1. La2Sr2O2Te3 (C2/m, #12): HISS volume 29.8 Å³ per atom
2. Ca2PdAu (Fm-3m), +1% biaxial strain in the (110) plane, other dimensions held: MS2 density of states within about 0.2 eV of the Fermi level 0.438 states/eV per atom, mean Fermi velocity 7.246 10⁵ m/s, energy relative to the unstrained cell 1.777 meV/atom, mean in-plane stress, positive in tension 1.190 GPa
3. scheelite-type yttrium orthovanadate (I4_1/a, #88), uniaxial strain ε = -1% along [001]: DFT (PBEsol) static permittivity 16.5 [measured: unstrained YVO4 (I41/amd): static permittivity = 11.03 (polycrystal, microwave TE01δ resonator)]
4. Sc3In3AlGaN8 (P2/m): hybrid DFT (HSE06) (remark: doubtful: it includes the strain energy of another functional's geometry) energy of mixing from Sc3In3Ga2N8 and Sc3In3Al2N8 in the P2/m structure 0.135 meV/atom
5. Rb3SeO4H (P-43m, #215): DFT (r2SCAN) hole mass (harmonic mean over directions) 1.020 m_e
6. HfZnF6 (R-3, #148), lattice fixed to that of ZnTiF6: hybrid DFT (HSE06) theoretical smallest direct gap 9.224 eV
7. Cd2ZnSTe2 (C222, #21): DFT-LDA volume 25.3 Å³ per atom
8. Zr2N (R-3m, #166): hybrid DFT (HSE06) density of states within about 0.2 eV of the Fermi level 0.569 states/eV per atom, mean Fermi velocity 5.002 10⁵ m/s
9. AuAgBaTe2 (Cmme, #67): DFT (r2SCAN) energy of formation -0.84 eV per atom
10. Al4Cu4Mo3V (I4mm, #107), at 4 GPa: DFT (PBEsol) (remark: without LO-TO splitting) top optical phonon 330 cm⁻¹
11. Zn2HgMg2Se5 (I-4m2, #119): MN15-L hole mass (harmonic mean over directions) 0.478 m_e
12. Zn2HgCdS4 (Cm, #8), uniaxial strain ε = +1.5% along [010]: LDA (VWN) theoretical band gap 0.76 eV
13. Li2RbPS4 (I-42m): DFT (r2SCAN) energy of formation -1.13 eV per atom
14. ordered Sn0.75Si0.25O2 (C2/m, #12): DFT (r2SCAN) theoretical band gap 2.15 eV
15. Al2GeSe (I-42d, #122): DFT (r2SCAN) volume 23.7 Å³ per atom
16. MoZrS3Te (P3m1, #156): rVV10 volume 22.0 Å³ per atom
17. MgPb2Se2Te (Immm, #71): evGW0@r²SCAN theoretical smallest direct gap 1.823 eV
18. wurtzite zinc telluride (P6_3mc, #186), (11-20)-plane biaxial strain: +3%: hybrid DFT (HSE06) theoretical smallest direct gap 1.758 eV, energy relative to the unstrained cell 14.60 meV/atom, mean in-plane stress, positive in tension 2.626 GPa [measured: ZnTe (P63mc): band gap = 2.3 eV (nanostructure, micro-photoluminescence of single nanowires at room temperature)]
19. Mn3CoB2 (Fmm2, #42), lattice fixed to that of PdMn3B2: DFT (r2SCAN) lowest optical phonon at the zone centre (negative if imaginary) -244.0 cm⁻¹
20. Zn3Ni2IrZr3 (P-62m, #189): MACE-MPA-0 (machine-learned potential) bulk modulus 136 GPa
21. Zn3CdSe3Te (Pmm2, #25): HISS+SOC theoretical band gap 1.94 eV
22. NbTa2TiC4 (Pmm2, #25): DFT (PBEsol) bulk modulus 319 GPa
23. W3TiTa (I4mm, #107): SevenNet-l3i5 (machine-learned potential) energy of formation -0.15 eV per atom
24. Cs4AuHCl2 (P2/m), +1.5% uniaxial strain along [010]: DFT (r2SCAN) volume 42.7 Å³ per atom
25. NiWTi2 (P4/mmm, #123): LAK theoretical band gap 0.00 eV
26. BAlAs2 (Pmm2, #25), (001)-plane biaxial strain: -1.5%: DFT (PBEsol) (remark: without LO-TO splitting) top optical phonon 633 cm⁻¹
27. AsSCl (P6_3mc, #186): GAM (remark: doubtful: it includes the strain energy of another functional's geometry) energy of formation -0.23 eV per atom
28. Mg5Ti3 (Pmmm, #47), lattice fixed to that of Ti3In5: TM density of states within about 0.2 eV of the Fermi level 0.764 states/eV per atom, spin polarisation near the Fermi level 12.30 %, largest spin moment on one atom 0.693 μB
29. K2Sr2AsP (P-4m2): WC (remark: doubtful) hole mass (harmonic mean over directions) 1.275 m_e
30. InZr4AgC2 (P-6m2, #187): DFT (PBEsol) energy of formation -0.64 eV per atom
31. BiSrBaBr (R-3m, #166): DFT (r2SCAN) (remark: doubtful) hole mass (harmonic mean over directions) 3.033 m_e
32. Al6P5As (P-4m2, #115), lattice fixed to that of Ga6P5As: hybrid DFT (HSE06) theoretical smallest direct gap 2.196 eV